Calculated properties

| Compound | Space group | Case | measured | Functional | Result |
|---|---|---|---|---|---|
| trigonal MgZnO$_2$ | P3m1 | - | - | rigid-ion Morse (force field) | Hill shear modulus 34.36 GPa; aggregate Young's modulus Y (VRH) 94.92 GPa; energy difference ΔE relative to Cmmm (form 1) -26.16 meV/atom |
| Ag2ZnSnTe4 | Aem2 | - | - | SevenNet-0 (machine-learned potential) | Hill shear modulus 6.84 GPa; aggregate Young's modulus Y (VRH) 19.24 GPa; highest phonon frequency at q = 0 for the cell used in the calculation 170.9 cm-1; configurational energy (I$\bar{4}$ ordering taken as zero) 36.06 meV/atom; ν$_{VRH}$ 0.407; longitudinal wave velocity of the polycrystalline aggregate 2.778 km s⁻¹ |
| tetragonal AlBa$_2$NbO$_6$ | P4/mmm | - | - | MACE-MPA-0 (machine-learned potential) | Hill shear modulus 92.08 GPa; aggregate Young's modulus Y (VRH) 227.7 GPa; second-order elastic constant C$_{11}$ 272.4 GPa; second-order elastic constant C$_{12}$ 93.01 GPa; second-order elastic constant C$_{13}$ 96.51 GPa; second-order elastic constant C$_{33}$ 193.7 GPa |
| monoclinic In$_4$GaAlP$_6$ | Cm | - | - | PET-OMAD-S (machine-learned potential) | Hill shear modulus 33.94 GPa; aggregate Young's modulus Y (VRH) 87.66 GPa |
| tetragonal TlInI$_2$ | P4/mmm | - | - | MACE-MPA-0 (machine-learned potential) | Hill shear modulus 7.17 GPa; aggregate Young's modulus Y (VRH) 18.89 GPa; second-order elastic constant C$_{11}$ 30.06 GPa; second-order elastic constant C$_{12}$ 10.82 GPa; second-order elastic constant C$_{13}$ 10.67 GPa; second-order elastic constant C$_{33}$ 30.72 GPa |
| trigonal HfMoN$_2$ | P$\bar{3}$m1 | - | - | PET-MAD-S 1.6 (machine-learned potential) | Hill shear modulus 151.3 GPa; aggregate Young's modulus Y (VRH) 381.4 GPa; second-order elastic constant C$_{11}$ 389.1 GPa; second-order elastic constant C$_{12}$ 116.5 GPa; second-order elastic constant C$_{13}$ 237.4 GPa; second-order elastic constant C$_{33}$ 550.5 GPa |
| ZnSe | P63mc | on the lattice of ZnS | unstrained ZnSe (F-43m): shear modulus = 29.1 GPa, Young's modulus = 67.2 GPa (polycrystal, 298 K, chemical vapour deposited) | PET-MAD-S 1.6 (machine-learned potential) | Hill shear modulus 25.31 GPa; aggregate Young's modulus Y (VRH) 70.90 GPa; second-order elastic constant C$_{11}$ 152.7 GPa; second-order elastic constant C$_{12}$ 103.9 GPa; second-order elastic constant C$_{13}$ 94.25 GPa; second-order elastic constant C$_{33}$ 182.8 GPa |
| hexagonal NbSiC$_2$ | P6$_3$mc | - | - | MACE-MPA-0 (machine-learned potential) | Hill shear modulus 58.61 GPa; aggregate Young's modulus Y (VRH) 156.9 GPa; second-order elastic constant C$_{11}$ 270.2 GPa; second-order elastic constant C$_{12}$ 119.0 GPa; second-order elastic constant C$_{13}$ 128.2 GPa; second-order elastic constant C$_{33}$ 188.9 GPa |
| cubic Re$_3$SnC | Pm$\bar{3}$m | - | - | PET-OMat-S (machine-learned potential) | Hill shear modulus 66.91 GPa; aggregate Young's modulus Y (VRH) 185.7 GPa; second-order elastic constant C$_{11}$ 472.9 GPa; second-order elastic constant C$_{12}$ 177.2 GPa; second-order elastic constant C$_{44}$ 36.79 GPa; ν$_{VRH}$ 0.388 |
| cubic Ge$_5$SiN$_8$ | F$\bar{4}$3m | - | - | PET-OMat-S (machine-learned potential) | Hill shear modulus 171.8 GPa; aggregate Young's modulus Y (VRH) 409.1 GPa; second-order elastic constant C$_{11}$ 378.4 GPa; second-order elastic constant C$_{12}$ 141.7 GPa; second-order elastic constant C$_{44}$ 220.6 GPa |
| triclinic In$_3$Al$_3$P$_3$Sb$_2$As | P1 | - | - | PET-MAD-S 1.6 (machine-learned potential) | Hill shear modulus 31.59 GPa; aggregate Young's modulus Y (VRH) 80.50 GPa; highest phonon frequency at q = 0 for the cell used in the calculation 410.6 cm-1; configurational energy (Pmm2 ordering taken as zero) -5.429 meV/atom; ν$_{VRH}$ 0.274; estimated Vickers hardness (empirical correlation) 4.770 GPa |
| trigonal SnO$_2$ (tin dioxide) | P3$_2$21 | - | SnO2 (P42/mnm): Young's modulus = 262 GPa (single crystal, Voigt-Reuss-Hill average of ultrasonic elastic constants); SnO2 (cassiterite (rutile structure), P42/mnm): shear modulus = 101.8 GPa (298 K, isotropic average) | DFT (PBE) | Hill shear modulus 4.83 GPa; aggregate Young's modulus Y (VRH) 13.21 GPa; second-order elastic constant C$_{11}$ 20.26 GPa; second-order elastic constant C$_{12}$ 14.13 GPa; second-order elastic constant C$_{13}$ 10.50 GPa |